{"formula": "NaSm3SiS7", "sg": "P63", "case": "carriers: holes, per-atom: 0.1", "xc": "DFT (r2SCAN)", "superconducting critical temperature T_c at a hole concentration of 0.1 per atom in r2SCAN [K]": 1.3, "superconducting critical temperature T_c at a hole doping of 0.1 per atom (anisotropic theory, r2SCAN) [K]": 1.4, "electron-phonon coupling strength calculated with r2SCAN at a hole concentration of 0.1 per atom": 0.46, "Allen–Dynes log-average phonon frequency (0.1 holes/atom, r2SCAN) [meV]": 15.3}
{"formula": "FeCoAg2O4", "sg": "R-3m, rhombohedral", "case": "gap: HSE06, wavelength: 193, thickness: 500", "xc": "r2SCAN+U with independent particles and HSE06's gap, where absorption reaches 1 per μm", "remark": "by direct transitions alone, 0.28 eV above the indirect gap", "E(α = 1 μm⁻¹) [eV]": 2.78}
{"formula": "RuSn3In3Si2AsO8", "sg": "R3, rhombohedral", "xc": "r2SCANh", "magnetization M [μB/atom]": 0.00}
{"formula": "ZnAl2SiN4", "sg": "Pmn21", "case": "temperature: 300, grain: 20", "xc": "Boltzmann equation in r2SCAN", "BTE-calculated mean phonon thermal conductivity κ_ph at 300 K using the r²SCAN functional [W/(m·K)]": 65.66, "lowest principal lattice thermal conductivity at 300 K from the phonon Boltzmann equation with r2SCAN force constants [W/(m·K)]": 59.00, "ratio of κ_L in the most conductive direction to that in the least conductive at 300 K (Boltzmann transport, r²SCAN)": 1.20, "mean phonon Γ/ω at 300 K (r2SCAN BTE) [%]": 0.47, "off-diagonal share of the lattice thermal conductivity at 300 K from r2SCAN Boltzmann transport [%]": 0.33, "r2SCAN orientationally averaged lattice thermal conductivity κ_lat for 20 nm grains at 300 K [W/(m·K)]": 8.1}
{"formula": "AlVFe2", "sg": "I-4m2, tetragonal", "xc": "DFT (r2SCAN)", "bulk modulus B_0 [GPa]": 131}
{"formula": "Zn4Pt", "sg": "Im-3m, cubic", "xc": "DFT (r2SCAN)", "cell volume per atom [Å3/atom]": 18.7}
{"formula": "RhInS3", "sg": "I4_1/amd, tetragonal", "case": "(112) surface", "xc": "DFT (r2SCAN)", "remark": "may be polar", "E_surf [J/m²]": 0.68}
{"formula": "Sc2Si3O9", "sg": "P-1", "xc": "hybrid DFT (HSE06)", "calculated minimum vertical gap between the valence and conduction bands [eV]": 6.65}
{"formula": "SnKS2", "sg": "R-3m, rhombohedral", "xc": "DFT (r2SCAN)", "555 nm reflectivity contrast between light polarizations [points]": 2}
{"formula": "MgHf3B4C2", "sg": "R-3m", "xc": "DFT-PBEsol", "cell volume per atom [Å3/atom]": 10.8}
{"formula": "AuCo3Fe8", "sg": "P4/mmm, tetragonal", "case": "(001) surface", "xc": "DFT (r2SCAN)", "vacuum work function [eV]": 4.56}
{"formula": "MoTaCuO6", "sg": "P2_1, monoclinic", "xc": "DFT (r2SCAN)", "E_f [eV atom⁻¹]": -2.15}
{"formula": "Ag2BeGeS4", "sg": "I-4", "xc": "DFT (r2SCAN)", "E_f [eV atom⁻¹]": -0.53}
{"formula": "ordered Mg0.25Zn0.75S", "sg": "P-43m, cubic", "xc": "hybrid DFT (HSE06)", "calculated band gap E_g [eV]": 3.62, "observed": "Mg0.25Zn0.75S (alloy, P63mc): band gap = 3.95 eV (film, 300 K, optical transmission)"}
{"formula": "SrCaIn4Sb2As2", "sg": "P-3m1", "case": "(0001) surface", "xc": "r2SCAN+rVV10", "E_surf [J/m²]": 0.86}
{"formula": "Ac2BaO4", "sg": "I-42d, tetragonal", "xc": "DFT (r2SCAN)", "cell volume per atom [Å3/atom]": 17.6}